DFT-LDA run on Ti₂HfCN₂ in P3̄m1 finished: mean atomic volume = 10.1 Å³ per atom
MACE-MPA-0 (machine-learned potential) run on M-YNbO₄ finished: mean atomic volume = 12.9 Å³ per atom [measured: volume = 12.36 Å³/atom (diffraction)]